DFT results

CdPb2S3 in Immm, +1.6% equibiaxial strain in (001); GW (G0W0 from r2SCAN); calculated VBM–CBM gap: 1.31 eV
YInO3 in Pnma, -1.5% equibiaxial strain in (001); DSH+SOC; calculated VBM–CBM gap: 5.54 eV [expt.: unstrained YInO3 (P63cm): band gap = 3.8 eV (powder, diffuse reflectance edge)]
VNi in Cmmm, on the lattice of VRh; hybrid DFT (HSE06); calculated VBM–CBM gap: 0.00 eV
Sc3In2Al2N7 in R-3m, +2% equibiaxial strain in (0001); vdW-DF-cx; calculated VBM–CBM gap: 0.68 eV
PbO2 in P42/mnm, using the SnO2 cell parameters; DFT (PBEsol) (remark: doubtful: the gap is so narrow that the bands may be crossed or inverted); calculated VBM–CBM gap: 0.10 eV [expt.: unstrained PbO2 (β, P42/mnm): optical gap = 1.7 eV]
LuLi2GaS4 in I-4; SCAN; calculated VBM–CBM gap: 3.43 eV
CuInAl2Ga2O8 in Imm2; r2SCANh; calculated VBM–CBM gap: 0.93 eV
HfZr2Rh6Ga3 in Immm, at 7.5 GPa; DFT (PBEsol); calculated VBM–CBM gap: 0.00 eV
ordered In0.5Al0.25Ga0.25As0.5Sb0.5 in Pm, using the In2AlGaP2Sb2 cell parameters; DFT (PBEsol) (remark: doubtful: the gap is so narrow that the bands may be crossed or inverted); calculated VBM–CBM gap: 0.06 eV
ordered In0.2Ga0.8P0.2As0.8 in R3m, +0.75% equibiaxial strain in (0001); DFT (r2SCAN); calculated VBM–CBM gap: 0.51 eV
Mg2ZnCdSe4 in Cm; DFT (r2SCAN); calculated VBM–CBM gap: 2.17 eV
ZrAs in P63mc; hybrid DFT (HSE06); calculated VBM–CBM gap: 0.00 eV [expt.: ZrAs (P63/mmc): band gap = 0 eV (metallic, no gap)]
hexagonal Mn3Ge in P63/mmc, +2.4% biaxial strain in the (11-20) plane; hybrid DFT (HSE06); calculated VBM–CBM gap: 0.00 eV [expt.: unstrained Mn3Ge (phase not stated): band gap = 0 eV (a metal, no gap)]
SnZnSe2 in Cm; DSH; calculated VBM–CBM gap: 1.80 eV
Rb3BrI2 in P-3m1; BLYP; calculated VBM–CBM gap: 3.65 eV
HfZr2GeO8 in P-42m; r2SCAN+D3(BJ)-ATM; calculated VBM–CBM gap: 4.38 eV
CaSc2Rh3 in P4/mmm; hybrid DFT (HSE06); calculated VBM–CBM gap: 0.00 eV
CdGa4P4Se in R3m; HISS; calculated VBM–CBM gap: 2.54 eV
K2PtS2 in Cmc21; PBE0-1/3+SOC; calculated VBM–CBM gap: 3.80 eV
scheelite-type SrMoO4 in I41/a, +1.5% (001) biaxial strain, out-of-plane dimension fixed; hybrid DFT (HSE06); calculated VBM–CBM gap: 5.26 eV
Rb2PdH2 in I4/mmm; hybrid DFT (HSE06); calculated VBM–CBM gap: 1.72 eV
Ag4SiGeS6 in Cm; hybrid DFT (HSE06); calculated VBM–CBM gap: 1.11 eV
ordered TiS2Br1.5Cl0.5 in P1; SCAN; calculated VBM–CBM gap: 1.02 eV
ordered Cd0.25Zn0.75Se0.75Te0.25 in Pmm2, +2.4% [010] uniaxial strain, lateral dimensions fixed; HISS+SOC; calculated VBM–CBM gap: 1.87 eV
L12 TaRh3, +6.75% [110]/[001] shear strain; TM; calculated VBM–CBM gap: 0.00 eV
V3AuCu in I4mm; hybrid DFT (HSE06); calculated VBM–CBM gap: 0.00 eV
ordered Sn0.3Ge0.1Si0.6 in R3m, +3.38% [0001]/[11-20] shear strain; DFT (PBEsol); calculated VBM–CBM gap: 0.00 eV
Au in Fm-3m, +3% uniaxial strain along [001]; HISS; calculated VBM–CBM gap: 0.00 eV [expt.: unstrained Au (Fm-3m): band gap = 0 eV (a metal, no gap)]
GaAlInB2N5 in Cm; DFT (r2SCAN); calculated VBM–CBM gap: 2.32 eV
rocksalt GaAs in Fm-3m; HISS; calculated VBM–CBM gap: 0.00 eV [expt.: GaAs (phase not stated): band gap = 1.43 eV (near room temperature)]
Hf2SnSSe5 in P3m1; DD-r2SCANH; calculated VBM–CBM gap: 1.30 eV
Cd2MgSSe2 in P3m1; hybrid DFT (HSE06); calculated VBM–CBM gap: 1.98 eV